Formula & Symmetry & Case & Theory & Remark & Result & expt. \\
\hline
In$_2$AlP$_2$As & I-4m2 & - & DFT (LDA) & - & formation energy from the elements -0.32 eV/atom & - \\
TaNbMo2 & Pm & - & DFT-PBEsol & - & ρ(300 K) 5.5 uOhm cm & - \\
ScIrGa$_5$ & P4/mmm & - & DFT-r2SCAN & doubtful & minimum optical phonon frequency ω$_{min}$ at the Γ point (imaginary modes negative) 86.43 cm^-1 & - \\
Cd$_2$Zn$_2$S$_3$Se & Amm2 & - & DFT-PBEsol & - & Debye temperature (elastic) 258.5 K & - \\
Ru$_4$Ni$_2$Al$_5$Ga & I4/mmm & - & vdW-DF & doubtful: it includes the strain energy of another functional's geometry & alloy formation enthalpy from the P4/mmm parent compounds Ru$_2$NiAl$_3$ and Ru$_2$NiGa$_3$ 2.498 meV per atom & - \\
Ba$_2$PtH$_4$ & I4/mmm & same cell size and shape as Sr$_2$PtH$_4$ & B3PW91 & - & computed E$_g$ 2.92 eV & - \\
MgPSe2Br & C2/m & - & DFT-HSE06 & - & computed E$_g$ 1.28 eV & - \\
CuGaSeTe & I2$_1$2$_1$2$_1$ & biaxially strained by +2.4% in the (100) plane & DFT-HSE06 & - & cell volume per atom 25.3 Å3/atom & - \\
wurtzite CdO & P63mc & - & DFT-PBEsol & - & cell volume per atom 16.3 Å3/atom & CdO (Fm-3m): volume = 12.95 Å³/atom (diffraction) \\
B$_3$NP$_2$ & Imm2 & uniaxial [010] strain of +1.5% & DFT-PBEsol & - & E$_{strain}$ 3.068 meV per atom; tension-positive uniaxial stress 6.894 GPa & - \\
YAuNiGe2 & I-4m2 & - & PET-OMat-S (machine-learned potential) & - & cell volume per atom 18.1 Å3/atom & - \\
Sc$_2$CuIn & P4/mmm & - & DFT-PBEsol & - & elastic tensor component C$_{13}$ 70.85 GPa; elastic tensor component C$_{33}$ 113.8 GPa; elastic tensor component C$_{44}$ 61.03 GPa; direction-averaged Drude plasma frequency 3.770 eV; ħω_p,ab 3.934 eV; Drude plasma frequency for light polarized along c 3.419 eV & - \\
MoRu & Pm-3m & - & vdW-DF-cx & - & formation energy from the elements 0.35 eV/atom & - \\
Eu$_2$Co$_4$AsP$_3$ & Amm2 & - & DFT-PBEsol & - & bulk elastic modulus 108 GPa & - \\
RbBr & P6$_3$/mmc & - & DFT-r2SCAN & - & highest phonon frequency at q = 0 for the cell used in the calculation 99.18 cm^-1 & - \\
Sc$_3$CoAl$_3$Ga$_2$ & P-62m & - & DFT-PBEsol & - & bulk elastic modulus 104 GPa & - \\
GeBiTe$_3$ & P-31m & - & r2SCAN+D3(BJ) & - & unit cell dimension a 7.358 Å; unit cell dimension c 7.280 Å; ρ$_{calc}$ 6.464 g/cm3; mean nearest-neighbour distance 2.669 Å; mean nearest-neighbor distance d$_{NN}$(Te) 2.590 Å & - \\
PtAu$_2$ & C2/m & uniaxial [100] strain of -2.4% & DFT-r2SCAN & - & unit cell dimension a 8.855 Å; unit cell dimension b 4.135 Å; unit cell dimension c 5.689 Å; ρ$_{calc}$ 19.51 g/cm3; mean nearest-neighbour distance 2.825 Å; minimum first-shell distance around Au 2.819 Å & - \\
Ca2LiO2Br & R-3m & - & r2SCAN+D4 & - & computed min. direct gap 3.939 eV & - \\
MgSe & P4$_2$/mnm & - & DFT-PBEsol & - & minimum optical phonon frequency ω$_{min}$ at the Γ point (imaginary modes negative) 23.91 cm^-1; mean electronic dielectric constant ε$_∞$ 4.548; long-wavelength index of refraction (isotropic average) 2.132; Δn (n$_e$ − n$_o$) -0.005 & MgSe (phase not stated): refractive index = 2.44 (at 589 nm); MgSe (rock-salt, Fm-3m): electronic permittivity = 5.95 \\
Cr$_5$Cu & Cmmm & - & r2SCAN+rVV10 & - & cell volume per atom 11.3 Å3/atom & - \\
wurtzite ZnS & P6$_3$mc & uniaxial [11-20] strain of -1.2% & MS-PBEl & - & computed E$_g$ 2.56 eV & unstrained ZnS (2H, P63mc): band gap = 3.91 eV (2 K, gap at Gamma) \\
GeSiC$_2$ & P-4m2 & biaxially strained by +1% in the (001) plane & RS-DDH & - & computed E$_g$ 2.40 eV & - \\
Cu$_2$Al$_2$SeS$_3$ & C2 & uniaxial [010] strain of +2% & DFT (LDA) & - & E$_{strain}$ 1.550 meV per atom; tension-positive uniaxial stress 1.374 GPa & - \\